First-principles data

Crystal; Space group; System; Theory; Remark; Result; measured
xenotime O4PY; -; r2SCAN-optimized structure; an optimally tuned hybrid with spin-orbit coupling; -; calculated least direct gap 9.64 eV; optical gap 8.55 eV (powder, 7 K, exciton peak in VUV luminescence excitation spectrum)
orthorhombic Dy4GaS9Sb; Aea2; -; vdW-DF2; -; volume 24 Å³/atom; volume 21.73 Å³/atom (293 K, diffraction)
tetragonal FeTe; P4/nmm; -; r2SCANh; in its own antiferromagnetic order; net magnetic moment 0.0 μB/atom; -
orthorhombic GdPd; Cmcm; -; rev-vdW-DF2; -; volume 23 Å³/atom; volume 22.41 Å³/atom (diffraction)
cubic AlSb; -; -; r2SCAN+rVV10; -; lattice constant a 6.159 Å; a = 6.136 Å (sphalerite, 298 K)
BaMnF4; Cmc21; -; BLYP; -; volume 17 Å³/atom; volume 15.93 Å³/atom (255 K, diffraction)
antifluorite Na2O; -; -; GGA-PBE; -; lattice constant a 5.596 Å; a = 5.55 Å (fluorite, X-ray diffraction)
CsCl-type CsI; Pm-3m; -; r2SCAN+D4; -; "isotropic shear modulus 8.01 GPa; isotropic Young's modulus 19.9 GPa; isotropic Poisson's ratio 0.243; elastic constant C11 25.1 GPa; elastic constant C12 6.8 GPa; elastic constant C13 6.8 GPa"; shear modulus 7.24 GPa (CsCl type, 298 K, Hill average of measured single-crystal constants, ultrasonic pulse), Young's modulus 18 GPa, Poisson's ratio 0.258 (CsCl type, 298 K, Hill average of measured single-crystal constants, ultrasonic pulse), C11 24.46 GPa (CsCl type, single crystal, 298 K), C12 6.7 GPa (single crystal, 298 K, adiabatic)
SbSeI; Pnma; -; BEEF-vdW; -; formation energy -0.3 eV/atom; formation enthalpy -22.3 kcal/mol (vapour pressure measurement)
half-Heusler HfNiSn; F-43m; -; B3LYP; -; lattice constant a 6.142 Å; a = 6.08 Å (half-Heusler, synchrotron powder XRD)
monoclinic Nd2O7Ti2; P21; -; r2SCANh; 4f levels left out; calculated band gap 4.3 eV; -
monoclinic CdCuO6Se2; P21/c; -; RPBE; it relaxed far from the starting structure; volume 18 Å³/atom; volume 14.13 Å³/atom (293 K, diffraction)